Calculated properties

Compound; Symmetry; System; Theory; Remark; Volume per atom [Å³/atom]; observed
ScWO4; #65; -; PET-OMat-S (machine-learned potential); doubtful: it relaxed to a cell whose proportions differ from the given one's by over 8%; 12.2; -
La3Zn2Ga; P4/mmm; -0.75% biaxial strain in the (100) plane; DFT-r2SCAN; -; 26.4; -
InGa6P5As2; #160; under uniaxial strain of -2.25% in the [11-20] direction; GFN1-xTB (tight binding); -; 22.9; -
Pb3Cl3IBr2; #146; -; DFT (LDA); -; 31.8; -
PdSn2; #225; under uniaxial strain of +3% in the [001] direction; revTPSS; -; 22.5; unstrained PdSn2 (I41/acd): volume 21.37 Å³/atom (diffraction)
Hg3Zn2S4Te; #160; -; DFT-r2SCAN; -; 25.1; -
La2Br4ICl; #38; at 4 GPa; PET-OMAD-S (machine-learned potential); doubtful: it relaxed to a cell whose proportions differ from the given one's by over 8%; 27.6; -
InGaAl3As5; #44; -; PET-MAD-S 1.6 (machine-learned potential); -; 23.9; -
In6P5As; Pmm2; -; DFT-PBEsol; -; 25.8; -
lanthanum tantalate (LaTaO4); #88; +3.6% (001) biaxial strain; PET-OMat-S (machine-learned potential); -; 15.0; unstrained LaTaO4 (Cmc21): volume 13.61 Å³/atom (diffraction)
SrBi2S6; P-31m; -; DFT-HSE06; -; 28.0; -
TaNiAl2; #123; -; DFT-r2SCAN; -; 14.1; -
TiVW2; #123; -; HSE12; -; 15.1; -
Mg2Zn2SeTe3; #115; -; r2SCAN+SOC; -; 29.5; -
Pb5SnTe6; #12; -; DFT-HSE06; -; 34.2; -
MoTi5N6; #123; -; r2SCAN+SOC; -; 9.6; -
Hf2CoN; #63; under uniaxial strain of -1.6% in the [010] direction; DFT-r2SCAN; -; 13.7; -
Sr4Te3; #166; at 1 GPa; r2SCAN-L; -; 39.6; -
BaSrMoWO8; #119; -; LDA+U; -; 17.1; -
beta-vanadium(V) oxide; -; -; rVV10; -; 11.6; V2O5 (Pmmn): volume 12.91 Å³/atom (diffraction)
AgAl7; #123; -; DFT-PBEsol; -; 16.3; -
TlLaSTe; #160; -; PET-MAD-S 1.6 (machine-learned potential); -; 33.9; -
NaRhTe2; #166; -; PET-MAD-S 1.6 (machine-learned potential); -; 25.1; -
K2CdSnO4; I-4; -; r2SCAN+D3(BJ)-ATM; -; 17.7; -
alpha-PbO2-type calcium chloride; -; -; DFT (LDA); -; 25.5; CaCl2 (Pnnm): volume 28.09 Å³/atom (diffraction)
Ge2SiN4; Imma; -1.5% biaxial strain in the (001) plane; DFT-r2SCAN; -; 9.2; -
yttrium niobate (YNbO4); #63; -; DFT-r2SCAN; -; 16.2; YNbO4 (C2/c): volume 12.36 Å³/atom (diffraction)
Co4N; Pm-3m; +0.8% biaxial strain in the (001) plane; r2SCAN+rVV10; -; 10.2; -
Sc2SeO; #166; -; HSE12s; -; 15.1; -
Ba2MgCdZn2Se6; #12; -; DFT-r2SCAN; -; 26.0; -
Zr2HfC2N; #164; -; DFT-PBEsol; -; 12.3; -
SrCu2Sn2; #12; under uniaxial strain of +2% in the [001] direction; r2SCAN+D3(BJ); -; 22.0; -